Computed values

Compound & Space group & Case & Method & Remark & Maximum local spin moment [Bohr magnetons] & measured \\
\hline
Fe4SeTe3 & Amm2 & sheet, 1 layer & PBE+D3(BJ) & - & 1.933 & - \\
Mn$_6$TeSe$_5$ & R32 & - & r²SCAN & - & 4.276 & - \\
KFeCl3 & Pnma & - & LDA & - & 3.465 & ordered moment = 4.1 μB (for Fe, 4.2 K, neutron powder diffraction) \\
MnFe$_2$Al intermetallic & Immm & (100) biaxial strain ε = +0.75% (a {110} plane of the underlying cubic structure) & GGA-PBE & - & 2.177 & - \\
Na$_2$ReI$_4$Br$_2$ & - & 2D sheet & HSE & - & 2.667 & - \\
Mn$_5$O$_8$ (manganese oxide) & C2/m & - & r2SCAN+rVV10 & - & 3.773 & ordered moment = 2.4 μB (for Mn, 9 K, neutron powder diffraction) \\
BaSrIn$_2$O$_5$ (barium strontium indium oxide) & Cc & neutral In-site vacancy (6-fold site), supercell size: 36 atoms & GGA-PBE & - & 0.357 & - \\
2H-VTe$_2$ & P6$_3$/mmc & 2D sheet, number of layers: 1 & rev-vdW-DF2 & - & 0.987 & - \\
AlN (aluminum nitride) & - & substitutional Ge impurity at the Al site, biaxial ε$_∥$ = +2.4% on (0001), doping level 1/36 & r²SCAN & - & 0.149 & - \\
RbNiCl$_3$ (rubidium nickel chloride) & P6$_3$/mmc & - & HSE & - & 1.645 & ordered moment = 1.3 μB (for Ni, neutron diffraction) \\
CoFe intermetallic & P$\bar{6}$m2 & (11$\bar{2}$0) surface plane, thickness t = 3.6 Å & GGA-PBE & doubtful & 2.793 & - \\
VOBr & - & 2D sheet & PBE+rVV10L+U & - & 1.989 & - \\
ordered GaP$_{0.75}$As$_{0.25}$ & Amm2 & neutral Ga-site vacancy (next to 4 P), supercell size: 32 atoms & GGA-PBE & - & 0.095 & - \\
TaVO$_4$ (tantalum vanadium oxide) & Cmmm & (100) surface plane, thickness t = 13.1 Å & GGA-PBEsol & doubtful: differences from other cells or methods may come from unequal k-meshes, smearings or other settings & 1.355 & - \\
Cs2NiO2 & I4/mmm & (110) surface, 12.3 Å film & GGA-PBEsol & - & 1.189 & - \\
V4Co2Ni2SiGe3 & Fmm2 & - & BLYP & - & 0.681 & - \\
CrSiTe$_3$ & - & 2D sheet & LDA+U & - & 3.519 & - \\
LuCrO$_3$ (lutetium chromium oxide) & Pnma & (100) surface plane, thickness t = 11.0 Å & GGA-PBEsol & not the ground state & 2.275 & - \\
CrTi$_3$ZrN$_5$ (chromium titanium zirconium nitride) & I4mm & (110) surface plane, thickness t = 8.6 Å & HSE & - & 2.836 & - \\
Ca$_6$MnN$_5$ (calcium manganese nitride) & P6$_3$/mcm & - & GGA-PBEsol & - & 1.718 & - \\
karelianite (V$_2$O$_3$) & - & - & rev-vdW-DF2+U & - & 1.939 & ordered moment = 1.2 μB (for V) \\
WMoO6 & P4mm & neutral Mo vacancy, 32-atom cell & optB88-vdW & - & 2.085 & - \\
Mg$_5$ZnO$_6$ (magnesium zinc oxide) & Amm2 & neutral Zn-site vacancy, supercell size: 48 atoms & r²SCAN & - & 0.209 & - \\
Na2CeYSe4 & C2/m & - & r²SCAN & - & 0.979 & - \\
SrTiO$_3$ (strontium titanium oxide) & R3m & neutral Ti-site vacancy, supercell size: 35 atoms & GGA-PBEsol & - & 0.396 & - \\
Co$_3$Se$_4$ (cobalt selenide) & - & (001) slab, ~11 Å thick & GGA-PBEsol & doubtful & 0.000 & - \\
MnZnAl$_4$Te$_8$ (manganese zinc aluminum telluride) & P1 & - & LDA & - & 4.416 & - \\
CrBr3 & R-3 & sheet, 1 layer & HSE & - & 2.957 & - \\
CoNiBr$_4$ (cobalt nickel bromide) & C2/m & - & GGA-PBEsol & - & 2.383 & - \\
TiVO4 & Pmn21 & - & r²SCAN & - & 0.756 & - \\
CoCl2 & P-3m1 & sheet, 3 layers & LDA & - & 2.403 & - \\
CoNiTi2O6 & R3 & - & optB88-vdW+U & not the ground state & 2.656 & - \\